Within r2SCAN0, NaMgF3 (Pnma) is found to have an aggregate shear modulus of 49.0 GPa, a polycrystalline elastic modulus E of 122 GPa, a polycrystalline Poisson's ratio ν of 0.248, a single-crystal elastic constant C11 of 156 GPa, a single-crystal elastic constant C12 of 45.3 GPa and a single-crystal elastic constant C13 of 57.5 GPa. As measured, it has a shear modulus of 46.7 GPa (orthorhombic perovskite, single crystal, 298 K, isotropic average).
monticellite (calcium magnesium orthosilicate) (Pnma, orthorhombic) was studied in r2SCANh, where its aggregate shear modulus equals 60.3 GPa, its polycrystalline elastic modulus E equals 154 GPa, its polycrystalline Poisson's ratio ν equals 0.273, its single-crystal elastic constant C11 equals 159 GPa, its single-crystal elastic constant C12 equals 81.7 GPa and its single-crystal elastic constant C13 equals 62.4 GPa. Measurements on it find a shear modulus of 55.2 GPa (monticellite (olivine), single crystal, 298 K, isotropic average).
Ta₄AlC₃ MAX phase was studied in vdW-DF3-opt2, where its aggregate shear modulus equals 152 GPa, its polycrystalline elastic modulus E equals 378 GPa, its polycrystalline Poisson's ratio ν equals 0.243, its single-crystal elastic constant C11 equals 465 GPa, its single-crystal elastic constant C12 equals 137 GPa and its single-crystal elastic constant C13 equals 146 GPa. In experiments on it, the shear modulus is 132 GPa, the Young's modulus is 324 GPa (β, 413 MAX phase) and the Poisson's ratio is 0.23 (β).
Within DFT-PBE, scheelite hafnium germanate is found to have an aggregate shear modulus of 89.2 GPa, a polycrystalline elastic modulus E of 234 GPa, a polycrystalline Poisson's ratio ν of 0.314, a single-crystal elastic constant C11 of 398 GPa, a single-crystal elastic constant C12 of 163 GPa and a single-crystal elastic constant C13 of 127 GPa.
Within optB86b-vdW, Sr(NO3)2 (Pa-3) is found to have an aggregate shear modulus of 14.0 GPa, a polycrystalline elastic modulus E of 37.2 GPa, a polycrystalline Poisson's ratio ν of 0.331, a single-crystal elastic constant C11 of 47.7 GPa, a single-crystal elastic constant C12 of 31.2 GPa and a single-crystal elastic constant C13 of 31.2 GPa. As measured, it has a shear modulus of 13.8 GPa (298 K, Hill average of single-crystal elastic constants), a Young's modulus of 36 GPa (298 K, Hill average of single-crystal elastic constants), a Poisson's ratio of 0.302 (298 K, Hill average of single-crystal elastic constants), a C11 of 42.81 GPa (298 K) and a C12 of 29.21 GPa (293 K, ultrasonic).
Within PBE+D3, Ni3Si (Pm-3m) is found to have an aggregate shear modulus of 117 GPa, a polycrystalline elastic modulus E of 301 GPa, a polycrystalline Poisson's ratio ν of 0.287, a single-crystal elastic constant C11 of 343 GPa, a single-crystal elastic constant C12 of 182 GPa and a single-crystal elastic constant C13 of 182 GPa. Experiment gives Ni3Si (Pm-3m) a Young's modulus of 139.3 GPa.
inyoite (CaB₃O₃(OH)₅·4H₂O) was studied in PBE+D3, where its aggregate shear modulus equals 18.6 GPa, its polycrystalline elastic modulus E equals 47.0 GPa, its polycrystalline Poisson's ratio ν equals 0.264, its single-crystal elastic constant C11 equals 65.9 GPa, its single-crystal elastic constant C12 equals 19.0 GPa and its single-crystal elastic constant C13 equals 20.3 GPa.
hcp magnesium metal (P6₃/mmc, hexagonal) was studied in DFT-r2SCAN, where its aggregate shear modulus equals 22.3 GPa, its polycrystalline elastic modulus E equals 56.3 GPa, its polycrystalline Poisson's ratio ν equals 0.264, its single-crystal elastic constant C11 equals 69.1 GPa, its single-crystal elastic constant C12 equals 29.7 GPa and its single-crystal elastic constant C13 equals 21.3 GPa. Measurements on it find a shear modulus of 17 GPa (298 K, annealed), a Young's modulus of 44.7 GPa (isotropic), a Poisson's ratio of 0.29 (>99% pure), a C11 of 58.5 GPa (hexagonal, single crystal, 293 K, isothermal), a C12 of 26.2 GPa (hexagonal, single crystal, 293 K, ultrasonic) and a C13 of 21.8 GPa (hcp).
monoclinic lead chromate was studied in RPBE (remark: it relaxed far from the starting structure), where its aggregate shear modulus equals 10.7 GPa, its polycrystalline elastic modulus E equals 26.9 GPa, its polycrystalline Poisson's ratio ν equals 0.254, its single-crystal elastic constant C11 equals 66.2 GPa, its single-crystal elastic constant C12 equals 7.2 GPa and its single-crystal elastic constant C13 equals 15.8 GPa.
Within DFT-PBE, C16 Zr2Ni (I4/mcm) is found to have an aggregate shear modulus of 19.7 GPa, a polycrystalline elastic modulus E of 56.1 GPa, a polycrystalline Poisson's ratio ν of 0.422, a single-crystal elastic constant C11 of 160 GPa, a single-crystal elastic constant C12 of 125 GPa and a single-crystal elastic constant C13 of 88.2 GPa. In the lab, Zr2Ni (I4/mcm) shows a C11 of 154.77 GPa (single crystal, 293 K), a C12 of 128.2 GPa (single crystal, 293 K) and a C13 of 85.7 GPa (single crystal, 293 K). In the lab, Zr2Ni (I4/mcm) shows a Young's modulus of 76.82 GPa (polycrystal, film, nanoindentation).
Within PBE0, HgTe (F-43m) is found to have an aggregate shear modulus of 15.7 GPa, a polycrystalline elastic modulus E of 41.9 GPa, a polycrystalline Poisson's ratio ν of 0.331, a single-crystal elastic constant C11 of 53.6 GPa, a single-crystal elastic constant C12 of 35.2 GPa and a single-crystal elastic constant C13 of 35.2 GPa. Experiment gives it a shear modulus of 14.7 GPa, a Young's modulus of 39.4 GPa (290 K, Hill average from single-crystal stiffnesses), a Poisson's ratio of 0.35 (290 K, Hill average from single-crystal stiffnesses), a C11 of 53.6 GPa (zinc blende, 300 K) and a C12 of 38.1 GPa (zincblende, 290 K).
C15 ZrMo2 (Fd-3m) was studied in LAK, where its aggregate shear modulus equals 60.8 GPa, its polycrystalline elastic modulus E equals 164 GPa, its polycrystalline Poisson's ratio ν equals 0.350, its single-crystal elastic constant C11 equals 252 GPa, its single-crystal elastic constant C12 equals 147 GPa and its single-crystal elastic constant C13 equals 147 GPa. In the lab, ZrMo2 (Fd-3m) shows a shear modulus of 66.1 GPa (longitudinal and transverse sound velocities).
Within DFT-HSE06, wurtzite cadmium selenide (P6₃mc, hexagonal) is found to have an aggregate shear modulus of 16.2 GPa, a polycrystalline elastic modulus E of 43.9 GPa, a polycrystalline Poisson's ratio ν of 0.354, a single-crystal elastic constant C11 of 73.1 GPa, a single-crystal elastic constant C12 of 41.7 GPa and a single-crystal elastic constant C13 of 35.0 GPa. When it is measured, the shear modulus is 15.3 GPa, the Young's modulus is 42 GPa, the Poisson's ratio is 0.37, the C11 is 74.1 GPa, the C12 is 45.2 GPa (hexagonal, point group 6mm, single crystal) and the C13 is 39.26 GPa (single crystal, 300 K).
Tl3AsSe3 (R3m) was studied in revPBE (remark: it relaxed far from the starting structure), where its aggregate shear modulus equals 1.00 GPa, its polycrystalline elastic modulus E equals 2.66 GPa, its polycrystalline Poisson's ratio ν equals 0.328, its single-crystal elastic constant C11 equals 6.5 GPa, its single-crystal elastic constant C12 equals 2.2 GPa and its single-crystal elastic constant C13 equals 1.9 GPa. In the lab, Tl3AsSe3 (R3m) shows a C11 of 33.9 GPa (acoustic velocity).
γ-Ni₃₁Si₁₂ was studied in revPBE+D3, where its aggregate shear modulus equals 83.3 GPa, its polycrystalline elastic modulus E equals 223 GPa, its polycrystalline Poisson's ratio ν equals 0.337, its single-crystal elastic constant C11 equals 356 GPa, its single-crystal elastic constant C12 equals 182 GPa and its single-crystal elastic constant C13 equals 157 GPa. When Ni31Si12 (P321) is measured, the Young's modulus is 177 GPa (average for polycrystalline thin film).
lutetium (Lu) (P6₃/mmc, hexagonal) was studied in AM05, where its aggregate shear modulus equals 35.2 GPa, its polycrystalline elastic modulus E equals 85.3 GPa, its polycrystalline Poisson's ratio ν equals 0.212, its single-crystal elastic constant C11 equals 98.0 GPa, its single-crystal elastic constant C12 equals 29.1 GPa and its single-crystal elastic constant C13 equals 22.1 GPa. As measured, it has a shear modulus of 27.2 GPa (single crystal, Hill average of measured single-crystal constants), a Young's modulus of 68.6 GPa (hcp, 300 K), a Poisson's ratio of 0.261 (298 K), a C11 of 86.23 GPa (single crystal, ultrasonic), a C12 of 32 GPa (single crystal, ultrasonic) and a C13 of 28 GPa (single crystal).
Within vdW-DF-cx, neodymium orthophosphate (NdPO₄) (P2₁/c, monoclinic) is found to have an aggregate shear modulus of 61.9 GPa, a polycrystalline elastic modulus E of 159 GPa, a polycrystalline Poisson's ratio ν of 0.287, a single-crystal elastic constant C11 of 271 GPa, a single-crystal elastic constant C12 of 69.9 GPa and a single-crystal elastic constant C13 of 73.0 GPa. Experiment gives it a shear modulus of 63 GPa (polycrystal) and a Young's modulus of 164 GPa (polycrystal).
Within r2SCAN0, NaMnF3 (Pnma) is found to have an aggregate shear modulus of 30.7 GPa, a polycrystalline elastic modulus E of 80.4 GPa, a polycrystalline Poisson's ratio ν of 0.310, a single-crystal elastic constant C11 of 134 GPa, a single-crystal elastic constant C12 of 45.7 GPa and a single-crystal elastic constant C13 of 58.3 GPa.
AlB2-type ScB2 (P6/mmm) was studied in rev-vdW-DF2, where its aggregate shear modulus equals 198 GPa, its polycrystalline elastic modulus E equals 444 GPa, its polycrystalline Poisson's ratio ν equals 0.121, its single-crystal elastic constant C11 equals 501 GPa, its single-crystal elastic constant C12 equals 50.3 GPa and its single-crystal elastic constant C13 equals 71.5 GPa. Measurements on it find a Young's modulus of 480 GPa (experiment quoted from Levchenko et al.).
Within vdW-DF-cx, chromium(III) oxychloride (CrOCl) (Pmmn, orthorhombic) is found to have an aggregate shear modulus of 25.8 GPa, a polycrystalline elastic modulus E of 62.2 GPa, a polycrystalline Poisson's ratio ν of 0.208, a single-crystal elastic constant C11 of 139 GPa, a single-crystal elastic constant C12 of 23.2 GPa and a single-crystal elastic constant C13 of 8.4 GPa.
Within optB86b-vdW, A15 V₃Ge (Pm-3n, cubic) is found to have an aggregate shear modulus of 46.2 GPa, a polycrystalline elastic modulus E of 128 GPa, a polycrystalline Poisson's ratio ν of 0.390, a single-crystal elastic constant C11 of 250 GPa, a single-crystal elastic constant C12 of 166 GPa and a single-crystal elastic constant C13 of 166 GPa. Experiment gives it a C11 of 296.6 GPa (single crystal, 300 K, ultrasonic pulse technique) and a C12 of 113.3 GPa (A15, single crystal, 77 K).
orthorhombic cesium lead tribromide was studied in BLYP, where its aggregate shear modulus equals 6.31 GPa, its polycrystalline elastic modulus E equals 16.6 GPa, its polycrystalline Poisson's ratio ν equals 0.316, its single-crystal elastic constant C11 equals 23.9 GPa, its single-crystal elastic constant C12 equals 8.8 GPa and its single-crystal elastic constant C13 equals 13.5 GPa. Experiment gives it a Young's modulus of 15.8 GPa.
calcite calcium carbonate (R-3c, rhombohedral) was studied in revTPSS, where its aggregate shear modulus equals 31.9 GPa, its polycrystalline elastic modulus E equals 83.8 GPa, its polycrystalline Poisson's ratio ν equals 0.315, its single-crystal elastic constant C11 equals 148 GPa, its single-crystal elastic constant C12 equals 58.7 GPa and its single-crystal elastic constant C13 equals 54.3 GPa. When CaCO3 (R-3c) is measured, the shear modulus is 31.81 GPa (calcite, 298 K, Hill average from measured single-crystal stiffnesses, ultrasonic pulse), the Young's modulus is 84 GPa (calcite, polycrystal, quasi-isotropic average), the Poisson's ratio is 0.316 (calcite), the C11 is 137 GPa (calcite, single crystal), the C12 is 53.9 GPa (calcite) and the C13 is 54.64 GPa (calcite, single crystal, 300 K).
B2 TmZn was studied in revPBE+D3, where its aggregate shear modulus equals 39.3 GPa, its polycrystalline elastic modulus E equals 99.5 GPa, its polycrystalline Poisson's ratio ν equals 0.267, its single-crystal elastic constant C11 equals 102 GPa, its single-crystal elastic constant C12 equals 55.7 GPa and its single-crystal elastic constant C13 equals 55.7 GPa. When TmZn (Pm-3m) is measured, the shear modulus is 38.1 GPa (single crystal, 300 K, Hill average of measured single-crystal elastic constants), the Young's modulus is 97 GPa (single crystal, 300 K, Hill average of measured single-crystal elastic constants), the Poisson's ratio is 0.27 (single crystal, 300 K, Hill average of measured single-crystal elastic constants), the C11 is 103 GPa (300 K) and the C12 is 55.2 GPa (at 300 K).